DFT results

Within DFT-LDA, Zn₂BaO₃ (Immm) (using the SrZn₂O₃ cell parameters) is found to have a calculated minimum direct energy gap of 2.236 eV.
Within OFR2, lime (calcium oxide) is found to have a calculated minimum direct energy gap of 4.143 eV. Measurements on it find a smallest direct gap of 6.88 eV (NaCl type, single crystal, 2 K, direct gap at X point).
Within HSE06 hybrid DFT, CdNa₂SiSe₂Te₂ (C2) is found to have a calculated minimum direct energy gap of 2.292 eV.
Within HSE06+D3(BJ), nitrogen (C2/c) ([001] axis strained by +2%, remaining dimensions unchanged) is found to have a calculated minimum direct energy gap of 9.719 eV. In experiments on N2 (Pa-3), the optical gap is 8.5 eV (film, 6 K, VUV absorption).